Computed values

## Ir, ε_biax = +1.5% in the (001) plane
MEAM (force field) results
average volume per atom: 14.4 Å³/atom
experimental value: unstrained Ir (Fm-3m): volume 14.15 Å³/atom (diffraction)

## wurtzite SZn, uniaxially strained by -1% along [0001]
Stillinger-Weber (force field) results
average volume per atom: 19.7 Å³/atom
experimental value: unstrained SZn (P63mc): volume 19.81 Å³/atom (diffraction)

## A15 InNb3
DFT (r2SCAN) results
density of electronic states g(E) within roughly 0.2 eV on either side of the Fermi level: 1.372 states/eV per atom

## AlCu (space group P6_3/mmc), lattice fixed to that of AgAl
DFT-PBEsol results
mean NN distance: 2.769 Å
average Cu-site bond length (12 nearest neighbors): 2.847 Å

## bcc Ba, at 3 GPa
PET-OMAD-S (machine-learned potential) results
elastic stiffness constant C11: 10.61 GPa
elastic stiffness constant C12: 22.33 GPa
elastic stiffness constant C44: 2.97 GPa
experimental value: Ba (Im-3m) at ambient pressure: C11 12.6 GPa (single crystal), C12 8 GPa (single crystal), C44 9.5 GPa (300 K, inelastic neutron scattering)

## TiMo3 (space group Cmmm)
EAM (force field) results
remark: without LO-TO splitting
highest phonon wavenumber at q = 0 (without LO–TO splitting): 292 cm^-1

## Li3P (space group Fm-3m)
DFT-PBE results
effective mass of electrons: 0.45 mₑ

## ordered ZnSe0.5Te0.5 (space group P-4m2), uniaxially strained by +1% along [001]
PBE0 results
theoretical energy gap: 2.37 eV
experimental value: unstrained ZnSe0.5Te0.5 (alloy, F-43m): band gap 2.3 eV

## Al3As2InN2 (space group P-4m2)
DFT-PBEsol results
remark: without LO-TO splitting
highest phonon wavenumber at q = 0 (without LO–TO splitting): 598 cm^-1

## NiAs-type CuSn, at 4 GPa
vdW-DF-cx results
density of electronic states g(E) within roughly 0.2 eV on either side of the Fermi level: 0.306 states/eV per atom
average v_F: 11.63 10⁵ m/s

## cubic BaF2 (space group Fm-3m)
GLLB-SC results
hole effective mass (harmonic mean over directions): 7.281 mₑ

## L12 In3Y, ε_biax = +1.5% in the (001) plane
DFT (LDA) results
density of electronic states g(E) within roughly 0.2 eV on either side of the Fermi level: 0.441 states/eV per atom
average v_F: 7.197 10⁵ m/s
strain energy: 4.523 meV per atom
average of the two in-plane principal stresses (tension taken as positive): 2.027 GPa

## Na2Te (space group Fm-3m)
WC results
theoretical lowest direct band-gap energy E_dir: 2.025 eV

## BeZn2S2Se (space group P3m1), -1.5% biaxial strain in the (0001) plane
DFT-PBEsol results
frequency of the lowest Γ-point optical mode (negative values denote imaginary frequencies): 55.10 cm^-1
mean phonon thermal conductivity κ_ph at a temperature of 300 K: 13.93 W/mK
lattice thermal conductivity perpendicular to the c axis at room temperature: 15.17 W/mK
lattice thermal conductivity κ_L along c at room temperature: 11.44 W/mK
average κ_L at room temperature (isotopically pure): 14.48 W/mK

## CsCl-type MoTa, lattice fixed to that of WMo
DFT-PBEsol results
mean NN distance: 2.720 Å
average Ta-site bond length (8 nearest neighbors): 2.720 Å

## alpha-Sn (space group Fd-3m), -1% biaxial strain in the (001) plane
DFT-PBEsol results
average volume per atom: 34.4 Å³/atom
experimental value: unstrained Sn (Fd-3m): volume 34.19 Å³/atom (diffraction)

## ordered Hf0.75Ti0.25B2 (space group P6/mmm)
PET-OMAD-S (machine-learned potential) results
bulk modulus K: 229 GPa

## MoNTi (space group P3m1)
DFT-PBE results
density of electronic states g(E) within roughly 0.2 eV on either side of the Fermi level: 0.402 states/eV per atom
average v_F: 4.897 10⁵ m/s

## antifluorite Ir2P
DFT-PBEsol results
average volume per atom: 14.1 Å³/atom
experimental value: volume 14.19 Å³/atom (diffraction)

## rock-salt AsSn (space group Fm-3m), uniaxially strained by -1% along [001]
DFT-PBEsol results
mass density: 6.954 g cm⁻³
mean NN distance: 2.827 Å
minimum distance from Sn to its nearest neighbors: 2.827 Å
longest Sn–X distance (X = first-shell neighbor): 2.859 Å
⟨ε_⊥⟩: 0.120 %

## AlMoNiW (space group F-43m)
DFT-PBEsol results
average volume per atom: 14.0 Å³/atom

## Ga3N2P (space group P3m1)
DFT-PBEsol results
remark: doubtful
ρ_ph(300 K) in the ab plane: 23.59 μΩ-cm
phonon contribution to the c-axis resistivity at room temperature: 35.82 μΩ-cm
electron-phonon interaction constant lambda: 0.158
electronic MFP λ_e (T = 300 K): 42.82 nm

## cubic BaCl2 (space group Fm-3m)
DFT-PBEsol results
hole effective mass (harmonic mean over directions): 1.145 mₑ
arithmetic mean of the Voigt and Reuss shear moduli: 12.94 GPa
VRH Young's modulus: 34.41 GPa
elastic stiffness constant C11: 56.18 GPa
elastic stiffness constant C12: 22.41 GPa

## HfMo3N4 (space group P-6m2)
DFT (LDA) results
average volume per atom: 10.0 Å³/atom